Computed values

Ca1 F6 Si1 (space group Fm-3m) by DFT-PBEsol → volume per atom 15.3 Å³/atom
Al2 As1 In2 N3 (space group Cm) by PET-OMat-S (machine-learned potential) → volume per atom 16.0 Å³/atom
Au3 Nb2 (space group Fmmm) by DFT-HSE06 → volume per atom 17.3 Å³/atom
As1 N1 Y2 (space group P4/mmm) by DFT (LDA) → volume per atom 18.7 Å³/atom
La2PdCu (space group Fm-3m) by DFT-HSE06 → volume per atom 25.0 Å³/atom
C1 Nb1 Ta1 (space group P31m) by SevenNet-0 (machine-learned potential) → volume per atom 14.2 Å³/atom
SrCo3Ga2 (space group P6/mmm) by DFT-r2SCAN → volume per atom 16.2 Å³/atom
CsCl-type PdCu, -1.5% biaxial strain parallel to (111) by TM → volume per atom 12.8 Å³/atom; vs experiment: unstrained PdCu (Pm-3m): volume = 13.34 Å³/atom (diffraction)